Calculated properties

With BEEF-vdW, we obtain for the (100) facet of LaMnTiGe2 (lanthanum manganese titanium germanide) in I-4m2, tetragonal (t_film = 8.1 Å) (remark: doubtful: it includes the strain energy of another functional's geometry) a surface energy of 1.59 J/m².

Calculations on the Ba-Zn-Al-Sn compound BaZn2AlSn in I4mm, tetragonal with vdW-DF3-opt1 yield a density of states within about 0.4 eV of the Fermi level of 0.343 states/eV per atom.

Calculations on the (001) facet of Mo3Al2C (molybdenum aluminum carbide) in P4132, cubic (t_film = 5.1 Å) with r2SCAN meta-GGA yield a surface energy of 2.62 J/m².

Calculations on ordered Ga0.75Al0.25P0.75As0.25(010) surface in Pmm2, orthorhombic (t_film = 9.7 Å) with r²SCAN+SOC (remark: doubtful: it includes the strain energy of another functional's geometry) yield a surface energy of 0.89 J/m².

With HSE06 hybrid DFT, we obtain for As_Te (site 1 of 7) in HgZn6Te7 (mercury zinc telluride) in P1, triclinic (substituted fraction x = 1/14) a theoretical widest gap near the Fermi level of 1.550 eV and a theoretical gap between filled and empty levels of 0.000 eV.

Calculations on MnPtSe3S in Pm, monoclinic with r2SCAN meta-GGA yield a largest spin moment on one atom of 3.355 μB.

Calculations on Bi_Te (site 1 of 5) in ordered Cd0.125Hg0.875S0.375Te0.625 in P1, triclinic (substituted fraction x = 1/10) with r2SCAN meta-GGA yield a lattice constant a of 4.444 Å, a lattice constant b of 7.763 Å, a lattice constant c of 15.59 Å, a mean distance from the doped site to its 4 nearest neighbours of 2.815 Å and a change in volume per atom of 0.327 %.

Calculations on Te substituting for I (next to 2 Ca and 1 Sr) in a sheet of Sr2CaI6 (1 in 18) with HSEsol yield a theoretical widest gap near the Fermi level of 2.665 eV, a theoretical gap between filled and empty levels of 1.643 eV, a net spin moment of the cell of 1 μB and a largest spin moment on one atom of 0.596 μB.

With DFT (PBEsol), we obtain for tin-site vanadium in CBTSe in Ama2, orthorhombic (substituted fraction x = 1/4) a substitution energy of -0.18 eV.

With HSE12s, we obtain for the Mg-Mo-Pt compound MgMoPt6 in P4/mmm, tetragonal a density of states within about 0.4 eV of the Fermi level of 0.492 states/eV per atom.

In experiments on bulk PdSe2 (distorted pyrite-type orthorhombic, Pbca), the band gap is 0.4 eV. Calculations on pyrite-type palladium diselenide(010) surface (t_film = 15.0 Å) with OFR2 yield a theoretical band gap of 0.00 eV.

Calculations on O substituting for N in Al4NPAs2 in Pmm2 (1 in 4) with DFT-LDA yield a density of states within about 0.4 eV of the Fermi level of 0.086 states/eV per atom.

With DFT (PBEsol), we obtain for the Ta-Pd-Al compound TaPd6Al in P4/mmm, tetragonal a volume of 14.6 Å³ per atom.

With HSE06 hybrid DFT, we obtain for the Ti-V-Pd compound TiV3Pd8 in C2/m, monoclinic a theoretical band gap of 0.00 eV.

Calculations on Nb substituting for Zr (14-fold site) in Zr6RuBi2 in P31m (1 in 18) with r²SCAN+SOC yield a density of states within about 0.4 eV of the Fermi level of 0.829 states/eV per atom.

With DFT (PBEsol), we obtain for V_Ga^× (site 4 of 5) in Ga5Al2As6Sb in R3m, rhombohedral (42-atom supercell) (remark: doubtful: it relaxed to a cell whose proportions differ from the given one's by over 8%) a net spin moment of the cell of 0.219 μB and a largest spin moment on one atom of 0.021 μB.

Calculations on V_O^× (5-fold site) in gadolinium aluminate in Imma, orthorhombic (40-atom supercell) with r2SCAN meta-GGA yield a net spin moment of the cell of 56 μB and a largest spin moment on one atom of 6.970 μB.

With r2SCAN meta-GGA, we obtain for Pb substituting for In (site 3 of 4) in In2GaPAs2 in P3m1 (1 in 12) (remark: doubtful) a lattice constant c of 20.50 Å.

With optB88-vdW, we obtain for a neutral W-on-Mo antisite in W2MoGe2Si4 in I4mm (36-atom cell) a density of states within about 0.4 eV of the Fermi level of 0.177 states/eV per atom.

With r2SCAN meta-GGA, we obtain for O_i^× in americium(III) chloride in P63/m, hexagonal (24-atom supercell) (remark: doubtful: the cell isn't fully relaxed) a density of states within about 0.4 eV of the Fermi level of 0.607 states/eV per atom, a spin polarisation near the Fermi level of 100 %, a net spin moment of the cell of 34 μB and a largest spin moment on one atom of 5.874 μB.

With r2SCAN meta-GGA, we obtain for the (010) facet of SrCa5S6 (strontium calcium sulfide) in C2/m, monoclinic (t_film = 18.1 Å) a surface energy of 1.06 J/m².

With r2SCAN meta-GGA, we obtain for In_Sn (site 1 of 2) in ordered Sn0.5Si1.5GeC in Pm, monoclinic (substituted fraction x = 1/4) a density of states within about 0.4 eV of the Fermi level of 0.092 states/eV per atom.

With HSE12s, we obtain for an isolated sheet of TaNi2Te2 (tantalum nickel telluride) in Pnma, orthorhombic (2-layer slab) a density of states within about 0.2 eV of the Fermi level of 0.337 states/eV per atom.

Calculations on ordered Mg0.25Hg0.5Zn0.25Se in I-42m, tetragonal with r2SCAN meta-GGA yield a shear modulus (Hill average) of 17.28 GPa, a Young's modulus (Hill average) of 46.77 GPa, an elastic constant C11 of 67.57 GPa, an elastic constant C12 of 46.55 GPa, an elastic constant C13 of 46.35 GPa and an elastic constant C33 of 64.68 GPa.

With r2SCAN meta-GGA, we obtain for ordered Cd0.6Zn0.4S0.4Te0.6(100) surface in Imm2, orthorhombic (t_film = 4.3 Å) a surface energy of 0.27 J/m².

Calculations on Pd2AuSi4 (palladium gold silicide) in R-3m, rhombohedral with vdW-DF2 yield a density of states within about 0.4 eV of the Fermi level of 0.322 states/eV per atom.

Calculations on ZrSnTe4 in P2/m with r²SCAN+D3(BJ) (remark: doubtful) yield a density of states within about 0.2 eV of the Fermi level of 0.339 states/eV per atom.

Calculations on the (001) surface of Fe13Si2 in C2/m (14.0 Å film) with DFT (PBEsol) yield a magnetic moment of 1.90 μB per atom.

With PET-MAD-S 1.6 (machine-learned potential), we obtain for Zr3Pd2Pt2As4 in Fmm2 a formation energy of -0.86 eV per atom.

Experimentally, bulk CdF2 (Fm-3m) has a smallest direct gap of 8.4 eV. With r²SCAN+SOC, we obtain for cadmium fluoride(110) surface in P42/mnm, tetragonal (t_film = 18.1 Å) a theoretical smallest direct gap of 3.035 eV.

With r2SCAN meta-GGA, we obtain for Mn substituting for Fe in Ba3Fe2InO9 in P-3m1 (1 in 4) a density of states within about 0.4 eV of the Fermi level of 0.149 states/eV per atom, a spin polarisation near the Fermi level of 26.80 %, a net spin moment of the cell of 13 μB and a largest spin moment on one atom of 3.066 μB.

With HISS, we obtain for sodium alanate(101) surface in I41/a, tetragonal (t_film = 9.0 Å) (remark: doubtful: it includes the strain energy of another functional's geometry) a surface energy of 0.22 J/m².